Computed values

According to r²SCAN, Lu7GeNb7WO32 [P2] has a formation energy from the elements of -3.22 eV/atom.

According to r²SCAN, the Hf2Os4AlSb(113) surface [P4/mmm] has a γ_surf of 2.54 J m⁻².

According to r²SCAN+rVV10, Ba2C3 [Pnnm] has a formation energy from the elements of -0.14 eV/atom.

At the r²SCAN level, CePt8 [R32] shows a G-modulus of 44 GPa and a tensile modulus of 124 GPa.

According to r²SCANh, La7BiAuTa7O32 [P1] has a V/N of 13.6 Å³/atom.

At the r²SCAN+D4 level, NbTeCl [C2/m] shows a formation energy from the elements of -1.06 eV/atom.

At the GW (G₀W₀@r²SCAN) level, LiSi6N4 [Cc] (start: r²SCAN) shows a calculated bandgap of 1.63 eV.

When Mg0.5Zn0.5O (alloy) is measured, the band gap is 4.5 eV (film). According to G₀W₀@r²SCAN, ordered Mg0.5Zn0.5O [Pmc21] has a calculated E_g (G0W0) of 4.74 eV.

According to r²SCAN, Ba2GaNbO6 [P-3m1] has a G-modulus of 77 GPa and a tensile modulus of 197 GPa.

According to r²SCAN, Mn3Sc4Cr2O12 [I41/amd] has a maximum local magnetic moment of 4.02 μ_B, a magnetic polarization J of 0.43 T and a magnetic energy difference ΔE = E_other − E_FM (lowest-energy other order) of -31 meV per magnetic atom.

At the r²SCAN+rVV10 level, Sr3Zn3Te2O12 [Ia-3d] shows a V/N of 13.2 Å³/atom.

According to r²SCAN, MnTi3O7 [P-1] has a G-modulus of 77 GPa and a tensile modulus of 202 GPa.

According to GGA-PBEsol, Ba3NTe [Cmcm] has a D_calc of 5.42 g/cm^3, an energy above the lowest-energy combination of other phases of 71 meV atom⁻¹ and a total DOS at the Fermi energy of 0.36 per eV per atom.

According to r²SCAN+rVV10, Ge3TeSe2 [P3m1] has a D_calc of 5.74 g/cm^3, an energy above the lowest-energy combination of other phases of 56 meV atom⁻¹ and an atomization energy per atom of 3.47 eV/atom.

At the r²SCAN level, Li2Ni3Al2 [I4/mmm] shows a V/N of 12.5 Å³/atom.

Experiment gives FeSi (P213) a bulk modulus of 178 GPa (X-ray diffraction in a diamond anvil cell). According to r²SCAN, FeSi [C2/m] has an incompressibility of 167 GPa.